Calculated properties

Task: estimate the HISS result for a SnLa2BaO6(001) slab (P21/c, No. 14) (4.4 Å slab).
Answer: theoretical E_gap 3.6 eV

Q: What does HISS give for the (010) surface of Cr2Ag2SbS6 (C2/m) (10.7 Å film)?
A: The electron affinity is 4.4 eV.

Q: What does r2SCAN meta-GGA give for a Si-for-As substitution in Pd3As (P1, No. 1) (1-in-8 replacement)?
A: The ΔE_sub is -0.9 eV.

Q: What does r²SCAN-L give for SnZr5Ge2 (Fmmm, No. 69)?
A: The DOS near E_F (about ±0.4 eV) is 0.972 states/eV per atom.

Task: estimate the rev-vdW-DF2 result for a neutral Y-on-Al antisite in Y3IrPd2Al3 (P31m) (27-atom cell, from the pure elements) (remark: doubtful: it includes the strain energy of another functional's geometry).
Answer: ΔE_f 1.1 eV

Q: What does rSCAN give for the neutral H interstitial in Cd4CsP3 (P4/mmm, No. 123) (32-atom supercell, elemental reference states) (remark: doubtful: it includes the strain energy of another functional's geometry)?
A: The ΔE_f is 0.8 eV.

Q: What does DFT (PBEsol) give for a Ni2MgSi2(100) slab (I4/mmm, No. 139) (7.6 Å slab)?
A: The surface energy γ is 1.5 J/m2.

Q: What does r²SCAN+rVV10 give for the (11-20) surface of Sr3Ni3Ga4 (R3m) (15.4 Å film)?
A: The vacuum work function is 3.0 eV.

Q: What does SevenNet-l3i5 (machine-learned potential) give for the (010) surface of BaMg5Pt2 (Immm) (4.1 Å film)?
A: The surface energy γ is 0.7 J/m2.

Q: What does DFT (PBEsol) give for a Cu-for-Mg substitution (site 1 of 5) in BiIn3Mg12 (P4/mmm, No. 123) (1-in-24 replacement) (remark: doubtful)?
A: The DOS near E_F (about ±0.4 eV) is 0.380 states/eV per atom.

Task: estimate the DFT (PBEsol) result for an ordered Mg0.2Cd0.8O(100) slab (I-4, No. 82) (3.9 Å slab).
Answer: mean nearest-neighbour (NN) spacing 2.021 angstrom, extent of the slab's atomic coordinates along the surface normal 2.222 angstrom and minimum distance between any two atoms 1.939 angstrom

Q: What does DFT (PBEsol) give for a Ga-for-Co substitution (site 1 of 5) in Co5Fe3 (P4mm, No. 99) (1-in-20 replacement)?
A: The DOS near E_F (about ±0.4 eV) is 0.970 states/eV per atom, the spin polarisation near the Fermi level is -57.68 %, the net μ_spin per cell is 62.65 μ_B and the largest single-site spin moment (m_max) is 2.719 μ_B.

Task: estimate the TPSS result for PdSeS (P213, No. 198).
Answer: DOS near E_F (about ±0.4 eV) 0.596 states/eV per atom

Task: estimate the HSE06 hybrid DFT result for Sb substituting for Se in Cd3ZnS2Se2 (Cmm2) (1 in 8).
Answer: ΔE_sub 2.6 eV

Q: What does r2SCAN meta-GGA give for Ta5Mo (P4/mmm)?
A: The atomic volume is 18 Å³ per atom.

Q: What does r2SCAN meta-GGA give for a HfGeO4(010) slab (Cmmm, No. 65) (13.3 Å slab)?
A: The electron affinity is 5.7 eV.

Task: estimate the HSE06 hybrid DFT result for an AlCu8(110) slab (I4/mmm, No. 139) (10.8 Å slab) (remark: doubtful: it includes the strain energy of another functional's geometry).
Answer: surface energy γ 1.5 J/m2

Task: estimate the r2SCAN meta-GGA result for a Cu-for-Ta substitution in orthorhombic TaLaO4 (1-in-4 replacement).
Answer: theoretical largest energy gap near the Fermi level 3.119 eV and theoretical energy gap between occupied and unoccupied states 0.287 eV

Task: estimate the HSE06 hybrid DFT result for RuCs2F2I3Br (Fmm2, No. 42) (remark: doubtful: the cell and its end members may not have kept one structure).
Answer: Cs2RuF2Br4–Cs2RuF2I4 mixing energy (I4/mmm endmembers as reference) 4.342 meV/atom

Task: estimate the DFT (PBEsol) result for CsHBr2 (I4/mcm).
Answer: ⟨ε_∞⟩ 2.878, n_avg (long-wavelength limit, mean over directions) 1.697 and signed birefringence (n_ε − n_ω) -0.151

Q: What does r²SCAN+SOC give for a Ga2Pd6Sc(010) slab (C2/m, No. 12) (9.0 Å slab) (remark: doubtful: it includes the strain energy of another functional's geometry)?
A: The surface energy γ is 1.2 J/m2.

Q: What does vdW-DF-cx give for an Ag2Ca3(100) slab (P4/mbm, No. 127) (4.0 Å slab)?
A: The vacuum work function is 2.8 eV.

Q: What does r²SCAN-L give for L12 Fe3Ge?
A: The atomic volume is 12 Å³ per atom.
Experiment gives Fe3Ge (P63/mmc) a volume of 12.21 Å³/atom (diffraction).

Q: What does DFT (PBEsol) give for a Ni4Pt5(001) slab (C2/m, No. 12) (7.6 Å slab)?
A: The magnetic moment is 0.4 μB/atom.

Q: What does DFT (PBEsol) give for an ordered Ga0.2Al0.8N(100) slab (I-4, No. 82) (3.5 Å slab)?
A: The electron affinity is 5.0 eV.

Q: What does optPBE-vdW give for a Sn-for-Pt substitution in cubic AlPt3 (1-in-24 replacement)?
A: The DOS near E_F (about ±0.4 eV) is 0.447 states/eV per atom.

Q: What does HSE06 hybrid DFT give for a Hf2CN(110) slab (P4/nmm, No. 129) (11.4 Å slab)?
A: The DOS near E_F (about ±0.2 eV) is 0.151 states/eV per atom.

Task: estimate the SevenNet-0 (machine-learned potential) result for neutral antisite Si on the Cu sublattice (12-fold site) in Cu6ScSi2 (P4/mmm, No. 123) (36-atom supercell, elemental reference states) (remark: doubtful: it relaxed to a cell whose proportions differ from the given one's by over 8%).
Answer: ΔE_f -0.9 eV

Q: What does DFT (PBEsol) give for NiCo5 (P-62m, No. 189)?
A: The DOS near E_F (about ±0.4 eV) is 0.928 states/eV per atom, the spin polarisation near the Fermi level is -51.10 % and the largest single-site spin moment (m_max) is 1.656 μ_B.

Q: What does HSE06 hybrid DFT give for a Ruddlesden-Popper SnBa2O4(100) slab (10.4 Å slab)?
A: The theoretical E_gap is 3.4 eV.

Task: estimate the r2SCAN meta-GGA result for RhBaGe3 (I4mm, No. 107).
Answer: atomic volume 21 Å³ per atom

Q: What does DFT (PBEsol) give for a S-for-N substitution (next to 3 Hf and 3 Zr) in VZr2Hf2N5 (R-3m, No. 166) (1-in-20 replacement) (remark: doubtful)?
A: The spin polarisation near the Fermi level is 7.50 %.